When In2GaAlN4 (P3m1) (ordered P3m1 structure with 20% unlike-atom pairs) is calculated with PET-OMAD-S (machine-learned potential), the average volume per atom is 13.2 Å³ per atom. When CuInSe2 (Pmn21) ((010) biaxial strain, ε = -2%) is calculated with DFT (PBE), the average volume per atom is 25.0 Å³ per atom. In the lab, unstrained CuInSe2 (I-42d) shows a volume of 24.29 Å³/atom (diffraction). When Sc2Ge2O5 (P-3m1) is calculated with r2SCAN+rVV10, the average volume per atom is 12.8 Å³ per atom. When 8H-ZnS (P63mc) (uniaxial [0001] strain of +3%) is calculated with PET-OMAD-S (machine-learned potential), the average volume per atom is 19.5 Å³ per atom. When unstrained ZnS (8-layer polytype, P63mc) is measured, the volume is 19.71 Å³/atom (diffraction).